{"compound": "Zr3O", "space_group": "R-3c", "system": "+1% biaxial strain in the (11-20) plane", "method": "SevenNet-0 (machine-learned potential)", "volume [Å³/atom]": 18, "experiment": "unstrained Zr3O (R-3c): volume = 17.83 Å³/atom (diffraction)"}